- In5Al3P3As5 (space group Pm), Sb substituting for As (site 5 of 5), 1 in 10: DFT-r2SCAN unit-cell parameter a 7.206 angstrom, unit cell dimension b 4.161 angstrom, lattice constant c 13.67 angstrom, mean dopant–neighbour distance over the 4 closest atoms 2.683 angstrom, atomic volume change ΔΩ/Ω_0 1.563 %
- Sc4PdIn3 (space group P4/mmm), W substituting for Sc (12-fold site), 25% W: DFT-r2SCAN unit-cell parameter a 3.074 angstrom, lattice constant c 16.82 angstrom, mean dopant–neighbour distance over the 12 closest atoms 3.007 angstrom, atomic volume change ΔΩ/Ω_0 -6.634 %
- InGa2AlP4 (space group P3m1): DFT-r2SCAN unit-cell parameter a 3.925 angstrom, lattice constant c 12.98 angstrom
- CaY2HfP4 (space group P2/m): DFT-r2SCAN unit-cell parameter a 6.788 angstrom, unit cell dimension b 3.937 angstrom, lattice constant c 6.877 angstrom, mass per unit volume 4.972 g/cm³, nearest-neighbor distance averaged over all atoms 2.737 angstrom, mean nearest-neighbour (NN) distance of hafnium for a coordination number of 6 2.698 angstrom
- W4CoCuAl10 (space group P4/mmm), Mo incorporated on the W sublattice (MoW) (next to 8 Al and 4 Co), Mo doping level: 6.25%: DFT-r2SCAN unit-cell parameter a 3.758 angstrom, lattice constant c 16.38 angstrom, mean dopant–neighbour distance over the 12 closest atoms 2.700 angstrom, atomic volume change ΔΩ/Ω_0 0.017 %
- SbSe11Cl6 (space group Cm), far pair: rVV10 unit-cell parameter a 14.42 angstrom, unit cell dimension b 11.18 angstrom, lattice constant c 12.92 angstrom, minimum Sb–Sb separation 4.402 angstrom
- CdHgZnS3 (space group P2_1): DFT-HSE06 unit-cell parameter a 7.030 angstrom, unit cell dimension b 6.616 angstrom, lattice constant c 7.032 angstrom, mass per unit volume 5.562 g/cm³, nearest-neighbor distance averaged over all atoms 2.418 angstrom, conventional unit cell angle β 120.0 deg
- Fe2CoGe (space group F-43m), Si incorporated on the Ge sublattice (SiGe), 1/8 substitution: DFT-r2SCAN unit-cell parameter a 5.675 angstrom, mean dopant–neighbour distance over the 8 closest atoms 2.423 angstrom, atomic volume change ΔΩ/Ω_0 -0.753 %
- L21 MnCo2Al, Fe incorporated on the Co sublattice (FeCo), 1/16 substitution: DFT-PBEsol (remark: doubtful) unit-cell parameter a 5.625 angstrom, mean dopant–neighbour distance over the 8 closest atoms 2.443 angstrom, atomic volume change ΔΩ/Ω_0 0.021 %
- CdSbP (space group C2), Te incorporated on the Sb sublattice (TeSb), 1/8 substitution: DFT-r2SCAN unit-cell parameter a 4.868 angstrom, unit cell dimension b 11.51 angstrom, lattice constant c 6.257 angstrom, mean dopant–neighbour distance over the 4 closest atoms 2.896 angstrom, atomic volume change ΔΩ/Ω_0 0.754 %
- Ti3TaC (space group C2/m), Si incorporated on the C sublattice (SiC), 1/6 substitution: DFT-r2SCAN unit-cell parameter a 9.808 angstrom, unit cell dimension b 4.385 angstrom, lattice constant c 7.954 angstrom, mean dopant–neighbour distance over the 6 closest atoms 2.392 angstrom, atomic volume change ΔΩ/Ω_0 2.689 %
- half-Heusler TaCoSn: DFT-r2SCAN unit-cell parameter a 5.922 angstrom, mass per unit volume 11.47 g/cm³, nearest-neighbor distance averaged over all atoms 2.564 angstrom, shortest nearest-neighbor distance 2.564 angstrom [experiment: a = 5.94 Å]